DFT results

rocksalt lutetium monosulfide by MACE-MPA-0 (machine-learned potential) => volume 19.7 Å³ per atom; vs observed: volume 18.82 Å³/atom (diffraction)
chalcopyrite zinc germanium diarsenide (I-42d, No. 122), uniaxial strain ∥ [001]: +1% by PET-OMat-S (machine-learned potential) (remark: without LO-TO splitting) => highest zone-center phonon 256 cm⁻¹; vs observed: unstrained ZnGeAs2 (I-42d): highest zone-centre phonon 276 cm⁻¹ (room-temperature micro-Raman)
2H-WSSe by PBE+D3(BJ) (remark: without LO-TO splitting) => highest zone-center phonon 416 cm⁻¹; vs observed: WSSe (Janus 2H-type monolayer, P3m1): highest zone-centre phonon 420 cm⁻¹ (monolayer, 298 K, Raman)
tritin tetranitride (Sn3N4) (I-43d, No. 220) by RPBE => electron effective mass 0.13 electron masses
ordered Cd0.5Zn0.5Se (R3m, No. 160) by DFT (PBE) => lowest optical phonon at the zone centre (negative if imaginary) 41.31 cm⁻¹
MnHg (Pm-3m, No. 221), in the MnPd lattice by DFT (r2SCAN) => density of states within about 0.2 eV of the Fermi level 0.599 states/eV per atom, mean Fermi velocity 5.547 10⁵ m/s, spin polarisation near the Fermi level -56.80 %, largest spin moment on one atom 3.824 μB
RuCoAs (P4/nmm) by PET-OMat-S (machine-learned potential) => volume 13.3 Å³ per atom
Cd2AsI, nanosheet by DFT (PBE) (remark: doubtful) => electron affinity 3.92 eV
NbS2Cl2 (C2/m), -2.4% uniaxial strain along [100] by DFT-LDA => volume 19.8 Å³ per atom; vs observed: unstrained NbS2Cl2 (C2/m): volume 21.90 Å³/atom (diffraction)
Li2CdSnGa2 (R3m, No. 160) by DFT (PBE) => volume 22.1 Å³ per atom
L12 LiAl3 by r2SCAN+D3(BJ)-ATM => density of states within about 0.2 eV of the Fermi level 0.290 states/eV per atom, mean Fermi velocity 12.53 10⁵ m/s
hexagonal cadmium(II) selenide by AM05 => calculated band gap 0.62 eV; vs observed: band gap 1.75 eV (n-type)